Within r²SCAN, TiFeSb [P63mc] is found to have a compression modulus of 106 GPa.
(SF6)(F2) [R-3] was studied in r²SCAN+rVV10, where its compression modulus equals 9 GPa.
Within r²SCAN, Cs4NiAs2 [R-3m] is found to have a compression modulus of 14 GPa.
K2CuGaAs2 [P42/m] was studied in r²SCAN+rVV10, where its compression modulus equals 27 GPa.
Zr11C10O2 [P-3m1] was studied in r²SCAN, where its compression modulus equals 215 GPa.
Within r²SCAN, PdRhO4 [P2/m] is found to have a compression modulus of 213 GPa.
Within GGA-PBEsol, ZrTiGeO6 [P321] is found to have a compression modulus of 208 GPa.
LiHg2Cd8MoS12 [P1] was studied in r²SCAN+rVV10, where its compression modulus equals 55 GPa.
Ti8Ta24CuHg7 [P4mm] was studied in r²SCAN, where its compression modulus equals 155 GPa.
Within r²SCAN, MgNi18In4SnN6 [C2/m] is found to have a compression modulus of 200 GPa.
Within r²SCAN, hexagonal NiSb is found to have a compression modulus of 125 GPa.
Y2CI2 [P-3m1] was studied in r²SCAN+rVV10, where its compression modulus equals 39 GPa.
Ba7LaCu4(CO4)(AsO4)7 [Pm] was studied in r²SCAN+U, where its compression modulus equals 58 GPa.
Within r²SCAN, TaGe [P213] is found to have a compression modulus of 188 GPa.
Within r²SCAN+U, MnFe2GaO6 [P-1] is found to have a compression modulus of 208 GPa.
Within r²SCAN, TiPd3Cu2 [P-3m1] is found to have a compression modulus of 179 GPa.
Ni7Ti9O24 [R3] was studied in r²SCAN, where its compression modulus equals 179 GPa.
Within r²SCAN, Li2WO4 [I41/amd] is found to have a compression modulus of 76 GPa.
LaGdSiO5 [P21/c] was studied in r²SCAN, where its compression modulus equals 131 GPa.
Within r²SCAN+rVV10, SrNb2Se4 [Pbcn] is found to have a compression modulus of 69 GPa.
When Mn3Pt (Pm-3m) is measured, the bulk modulus is 111 GPa. Within r²SCAN, Mn3Pt [P-4m2] is found to have a compression modulus of 122 GPa.
W6Al4Ge3Si4 [I4/mmm] was studied in r²SCAN, where its compression modulus equals 199 GPa.
Within r²SCAN+rVV10, anti-CdCl2-type Cs2O is found to have a compression modulus of 14 GPa.
In the lab, Cr3C2 (Pnma) shows a bulk modulus of 319 GPa (polycrystal, ultrasonic interferometry). Within r²SCAN, Cr3C2 [Fddd] is found to have a compression modulus of 161 GPa.
ZrNi2Cu3 [Imm2] was studied in r²SCAN, where its compression modulus equals 174 GPa.
Within r²SCAN, RhSn10Ge4AsO32 [Fmmm] is found to have a compression modulus of 217 GPa.
Y2O2Te [I4/mmm] was studied in r²SCAN, where its compression modulus equals 86 GPa.
Lu2Hf3N6 [C2/m] was studied in r²SCAN, where its compression modulus equals 191 GPa.
Ba4Mo3O10 [I4/mmm] was studied in r²SCAN+U, where its compression modulus equals 140 GPa.
Tm3Bi13O24 [P1] was studied in r²SCAN, where its compression modulus equals 52 GPa.
Within r²SCAN, SrTa2Sb2O9 [R32] is found to have a compression modulus of 29 GPa.
Within r²SCAN, Nb4Re [I4/m] is found to have a compression modulus of 207 GPa.